Ta2O5 [Cmmm], -3% uniaxial strain along [100] / PET-OMat-S (machine-learned potential) / volume: 14 Å3/atom; vs experimental value: unstrained Ta2O5 (Pmmm): volume 12.73 Å³/atom (diffraction)
hexagonal N6Nb5 [P63/mcm, hexagonal], -0.5% isotropic strain within the (10-10) plane / PBE / volume: 11 Å3/atom; vs experimental value: unstrained N6Nb5 (P63/mcm): volume 11.02 Å³/atom (diffraction)
CsRbMg2I6 [P-6m2] / PET-MAD-S 1.6+D3(BJ) (machine-learned potential) / volume: 39 Å3/atom
L10 FePd / PET-OMat-S (machine-learned potential) / volume: 14 Å3/atom
HfTe2 [P-3m1], at 8 GPa / r2SCAN+rVV10 / volume: 26 Å3/atom
antifluorite Li2Te [Fm-3m] / PBEsol / volume: 22 Å3/atom; vs experimental value: volume 22.93 Å³/atom (diffraction)
tetragonal BaCaCl2F2 [P4mm, tetragonal] / LDA / volume: 19 Å3/atom
hexagonal CoFe7 [P-6m2, hexagonal] / PBEsol / volume: 10 Å3/atom
trigonal As2Ga3P [P3m1, trigonal] / GFN1-xTB (tight binding) / volume: 23 Å3/atom
Zn6S5Se [P-4m2], +4.5% uniaxial strain along [110] / PBEsol / volume: 20 Å3/atom
monoclinic C4NbTa3 [P2/c, monoclinic] / PBEsol / volume: 11 Å3/atom
orthorhombic F2INaO2 [Cmcm, orthorhombic], +2.4% isotropic strain within the (010) plane / PET-MAD-S 1.6 (machine-learned potential) / volume: 16 Å3/atom; vs experimental value: unstrained F2INaO2 (Cmcm): volume 15.43 Å³/atom (293 K, diffraction)
rhodochrosite (CMnO3) [R-3c, rhombohedral], -0.5% isotropic strain within the (10-10) plane / MACE-MPA-0 (machine-learned potential) / volume: 11 Å3/atom; vs experimental value: unstrained CMnO3 (R-3c): volume 10.29 Å³/atom (295 K, diffraction)
orthorhombic Al7CoTi4 [Imm2, orthorhombic] / AM05 / volume: 15 Å3/atom
orthorhombic GeSi7 [Amm2, orthorhombic], +0.5% [001] uniaxial strain / CHGNet 0.3.0 (machine-learned potential) / volume: 21 Å3/atom
hexagonal Co6Ge5SiZr [P6mm, hexagonal], +1.5% isotropic strain within the (0001) plane / LAK / volume: 13 Å3/atom
rhombohedral Hf4S7Se [R3m, rhombohedral] / r²SCAN / volume: 23 Å3/atom
SnSi11 [C222] / PBEsol / volume: 16 Å3/atom
cubic Au3Mg [Pm-3m, cubic] / LDA / volume: 17 Å3/atom; vs experimental value: Au3Mg (Cmcm): volume 16.92 Å³/atom (diffraction)
orthorhombic Ag4GeSb4Si [Amm2, orthorhombic] / PBEsol / volume: 23 Å3/atom
rhombohedral AsIn4P3 [R3m, rhombohedral], -1% isotropic strain within the (0001) plane / PET-OMAD-S (machine-learned potential) / volume: 26 Å3/atom
tetragonal CdCuO3Zn [P4mm, tetragonal] / rev-vdW-DF2 / volume: 13 Å3/atom
Mg2AsI [R3m] / SevenNet-l3i5+D3(BJ) (machine-learned potential) / volume: 30 Å3/atom
orthorhombic HgSe4TeZn4 [Imm2, orthorhombic], +2.4% isotropic strain within the (001) plane / Stillinger-Weber (force field) / volume: 25 Å3/atom
tetragonal GeHf2O6Sn [P4/mmm, tetragonal], at p = 2 GPa / PET-OMat-S (machine-learned potential) / volume: 14 Å3/atom
ScBi2GaO6 [R-3], -1% biaxial strain in the (0001) plane / MACE-MPA-0 (machine-learned potential) / volume: 13 Å3/atom
rhombohedral CoFe [R-3m, rhombohedral] / SevenNet-l3i5 (machine-learned potential) / volume: 11 Å3/atom; vs experimental value: CoFe (Pm-3m): volume 11.66 Å³/atom (diffraction)
orthorhombic Br3CsPb [Amm2, orthorhombic], +2.4% [010] uniaxial strain / PET-OMat-S (machine-learned potential) / volume: 43 Å3/atom; vs experimental value: unstrained Br3CsPb (Pnma): volume 39.83 Å³/atom (diffraction)
orthorhombic AuCdPb8 [C222, orthorhombic] / PW91 / volume: 31 Å3/atom
cubic BaO6SrZr2 [Fm-3m, cubic] / SevenNet-l3i5 (machine-learned potential) / volume: 15 Å3/atom
trigonal CMoNNb [P3m1, trigonal] / PET-OMAD-S (machine-learned potential) / volume: 10 Å3/atom
trigonal Li2O4SiSr [P3121, trigonal], at p = 5 GPa / PBEsol / volume: 11 Å3/atom